Simulation summary

HSE06@PBE run on LiPb₂ReO₆ in Fm3̄m finished: theoretical direct band gap = 3.075 eV
r2SCAN+rVV10 run on SrAl₂HfO₆ in P4/mmm finished: theoretical direct band gap = 3.247 eV
HSEsol run on ordered Hf₀.₅Zr₀.₅S₂ in P3̄m1 finished: theoretical direct band gap = 2.234 eV
DFT (r2SCAN) run on ordered In₀.₇₅Al₀.₂₅P in P4̄3m, under biaxial strain of +1.2% in the (001) plane finished: theoretical direct band gap = 1.545 eV; vs expt.: In0.75Al0.25P (alloy, P63mc): band gap 2.05 eV (nanostructure, 300 K, cathodoluminescence)